Simulation summary

RPA@r2SCAN gives MoWSi2C4 (P3m1) a heat of formation of 0.21 eV/atom.

SevenNet-0+D3(BJ) (machine-learned potential) gives ScOCl (Pmmn, no. 59) a polycrystalline shear modulus in the Voigt-Reuss-Hill approximation of 25.02 GPa, a polycrystalline Young's modulus (Hill) of 63.04 GPa and a νH of 0.260.

DFT (PBEsol) predicts that InScPo2 (P-3m1, no. 164) (remark: without LO-TO splitting) has a highest optical phonon frequency at Γ of 225 cm⁻¹.

r2SCAN+rVV10 gives Zr3N (P6_322, no. 182) a mean atomic volume of 18.2 Å³/atom.

DFT (PBEsol) gives AlCuSTe (Ama2, no. 40) (remark: doubtful: it relaxed to a cell whose proportions differ from the given one's by over 8%) an energy relative to the I212121 ordering of 37.11 meV atom⁻¹.

rev-vdW-DF2 predicts that HfTe2 (P63mc) has a computed bandgap energy of 0.00 eV.

HSE06 hybrid DFT gives ZnCd5S2Te4 (Cm, no. 8) (+3% biaxial strain in the (001) plane, other dimensions held) a computed Eg^dir of 1.221 eV and an average in-plane stress (tensile positive) of 2.810 GPa.

PET-MAD-S 1.6 (machine-learned potential) predicts that Au2PSe (R-3m, no. 166) has a B0 of 114 GPa.

GW (G₀W₀@PBEsol) gives Pt2SnS3Se3 (P3m1, no. 156) (-1.6% biaxial strain in the (0001) plane) a computed Eg^dir of 1.695 eV.

DD-r2SCANH predicts that NaC9H7O7 (P-1, no. 2) (-0.5% uniaxial strain along [001]) has a computed Eg^dir of 6.313 eV.

vdW-DF2 predicts that SnHgCu2Se4 (I-4, no. 82) has a reflectivity R(λ = 589 nm) of 34.38 %, a refractive index at 589 nm of 2.964, an extinction coefficient at 589 nm of 1.534, a refractive index at 193 nm of 1.951 and an extinction coefficient at 193 nm of 2.048.

HSE06 hybrid DFT predicts that Co2Fe3Mn2 (Cm, no. 8) has a net spin moment of 2.71 μ_B/atom.

vdW-DF2 gives Cu2Ir4TiZr (P4/mmm, no. 123) a computed bandgap energy of 0.00 eV.

DFT (PBEsol) gives In5CN4 (I4/m, no. 87) (+1.5% biaxial strain in the (110) plane) a mean atomic volume of 12.9 Å³/atom.

DFT (PBEsol) gives HgCsN3O6 (R3, no. 146) (-3% biaxial strain in the (0001) plane) a mean atomic volume of 15.1 Å³/atom.

OFR2 gives Au9MnNb2 (P4/mmm, no. 123) (remark: doubtful: the run may have ended in a false, metastable or unconverged electronic or spin state) a DOS within ~0.4 eV of EF of 1.218 states/eV per atom and a spin polarisation near the Fermi level of -10.31 %.

HSE06 hybrid DFT predicts that Al2AuCuSe4 (I-4, no. 82) (at 4 GPa) has a computed Eg^dir of 2.003 eV.

HSE06 hybrid DFT predicts that Al2Ag2STe3 (P1, no. 1) (P1 order with 50% unlike pairs) has an a of 6.295 Å, a b of 6.176 Å, a c-axis lattice parameter of 7.219 Å, a volumetric mass density of 5.034 g/cm3 and an average nearest-neighbour interatomic distance of 2.493 Å.

In the lab, C6H11NO5 (P1) shows a volume of 8.15 Å³/atom (150 K, diffraction). DFT-LDA predicts that C6H11NO5 (P1, no. 1) has a mean atomic volume of 7.5 Å³/atom.

r2SCAN meta-GGA gives MgSrGe4 (P6/mmm, no. 191) a volumetric mass density of 5.053 g/cm3, an average nearest-neighbour interatomic distance of 2.815 Å, an a of 4.745 Å, a c-axis lattice parameter of 6.783 Å and a mean first-shell distance ⟨R⟩ for the Ge site of 2.804 Å.

MS2 predicts that IrCu2Al4 (Cmmm) has a DOS within ~0.2 eV of EF of 0.245 states/eV per atom.

N12 predicts that Zn3P2O8 (P-1, no. 2) has an average electron effective mass of 0.46 mₑ.

AM05 gives IrY4S3 (Cmmm, no. 65) a DOS within ~0.2 eV of EF of 0.641 states/eV per atom.

rVV10 predicts that C4H12F4O2Te2Sn2 (P-1, no. 2) has a B0 of 16 GPa.